First-principles data

tetragonal tungsten trioxide in P4/ncc, tetragonal, N_{O} center (next to 1 W), dopant: N, 4.17% by DFT-PBE => total spin moment per cell 1 μB
Sc2InN3 in Immm, orthorhombic by DFT-r2SCAN => enthalpy of formation -1.4 eV per atom
GeSiCSn in Pm, monoclinic by revTPSS => electronic density of states near the Fermi level (within about 0.4 eV) 0.099 states/eV per atom
PtPdSe4 in P2_1/c, monoclinic by HSE03 => computed electronic band gap 0.8 eV
TaWN2(11-20) surface in P-6m2, hexagonal, 4.3 Å thick layer by DFT-PBE => electronic density of states near the Fermi level (within about 0.2 eV) 0.911 states/eV per atom
Cs2PtC2(11-20) surface in P-3m1, trigonal, 11.5 Å thick layer by DFT-r2SCAN => electron affinity 0.8 eV
TaW2(001) surface in Fmmm, orthorhombic, 13.6 Å thick layer by DFT-PBE => electronic density of states near the Fermi level (within about 0.2 eV) 0.631 states/eV per atom
Sn2SeS3 in P-3m1, trigonal by PET-OMat-S+D3(BJ) (machine-learned potential) => average volume per atom 24 A^3/atom
wurtzite BeO in P63mc, neutral F interstitial, 36-atom cell, Be-rich by SevenNet-0 (machine-learned potential) => formation enthalpy 2.9 eV
RuC2 in Pmmn, (100) surface, 3.8 Å film by PET-MAD-S 1.6 (machine-learned potential) => surface formation energy 3.2 J/m2
lithium hydroxide in P4/nmm, tetragonal, nanosheet, number of layers: 4 by HSE06+D4 => E_vac − E_VBM 6.0 eV
kesterite-type CZTS, neutral V_{Cu} center (site 2 of 2), 32-atom supercell, elemental reference states by DFT (LDA) => formation enthalpy 0.9 eV
NbPSe(001) surface in Immm, orthorhombic, 18.6 Å thick layer by DFT-r2SCAN => computed electronic band gap 0.0 eV
Bi2VAsO8 in C2, monoclinic, Cd_{Bi} center (site 2 of 2), on 1 of 4 sublattice sites by DFT-PBE => substitution energy E_sub 2.0 eV
titanium monoselenide(100) surface in Pnma, orthorhombic, 9.6 Å thick layer by DFT-PBEsol => surface formation energy 1.4 J/m2
TlI in Fm-3m, (001) surface, 14.2 Å film by DFT-PBE => E_vac − E_VBM 5.4 eV; vs measured: TlI (Cmcm): ionisation energy 5.6 eV (photoelectric emission)
TaSi2 in P3212, neutral Ta vacancy, 27-atom cell, Si-rich by PET-MAD-S 1.6 (machine-learned potential) => formation enthalpy 2.3 eV
Sn2Ge3S2Te3(010) surface in Cm, monoclinic, 6.2 Å thick layer by PET-MAD-S 1.6 (machine-learned potential) => surface formation energy 0.4 J/m2
FeNiB2 in Amm2, orthorhombic by DFT-PBEsol => enthalpy of formation -0.4 eV per atom
Ge2Sb2Te5 in Cm, neutral Sb-on-Ge antisite (site 1 of 2), 36-atom cell by DFT-PBEsol => computed E_gap (HOMO-LUMO) 0.000 eV
IrPd2Ni5Si8 in Pm, monoclinic, Li_{Ni} center (site 2 of 5), dopant: Li, 20% by DFT-PBE => lattice parameter along the a axis 5.353 Å, b 3.369 Å, unit-cell parameter c 11.95 Å, mean dopant-site bond length (CN = 10) 2.607 Å, relative change in mean atomic volume 1.470 %
K2Pb2Si2O7 in P-3, trigonal by PBE+D3 => electron effective mass m* 0.57 m₀
alpha-GeSe in Pnma by rev-vdW-DF2 => average volume per atom 24 A^3/atom; vs measured: volume 22.57 Å³/atom (diffraction)
Hf3ZrN4 in Pm-3m, cubic by DFT (LDA) => computed electronic band gap 0.0 eV
MgO in Fm-3m, (001) surface, 17.0 Å film by PET-OMAD-S (machine-learned potential) => surface formation energy 1.0 J/m2; vs measured: surface energy 1.2 J/m² (rock-salt, (001) face)
NbPS(001) surface in Immm, orthorhombic, 11.9 Å thick layer by DFT-PBE => electronic density of states near the Fermi level (within about 0.2 eV) 0.308 states/eV per atom
zirconium disilicide in Cmcm, orthorhombic, Sn_{Si} center (next to 4 Si and 4 Zr), 1-in-20 doping, with +1.2% equibiaxial strain parallel to (001) by DFT-r2SCAN => electronic density of states near the Fermi level (within about 0.4 eV) 0.235 states/eV per atom
InGa3Te2Se2 in P3m1, trigonal, P_{Se} center (next to 3 Ga), on 1 of 8 sublattice sites by r²SCAN+D3(BJ) => computed widest band gap in the vicinity of the Fermi level 0.642 eV, computed E_gap (HOMO-LUMO) 0.000 eV
Ta2NbGe6 in C222, orthorhombic by DFT-PBE => electronic density of states near the Fermi level (within about 0.4 eV) 0.334 states/eV per atom
NbMoN2 in Pmm2, orthorhombic, neutral N_{i} center, 32 atoms/cell by DFT-r2SCAN => maximum host-atom displacement Δr_max 0.634 Å
MgZnCd4O6 in C2 by SevenNet-0+D3(BJ) (machine-learned potential) => bulk modulus B 107 GPa
rock-salt titanium nitride(001) surface, 4.2 Å thick layer by rev-vdW-DF2 => WF 3.2 eV; vs measured: TiN (Fm-3m): work function 4.7 eV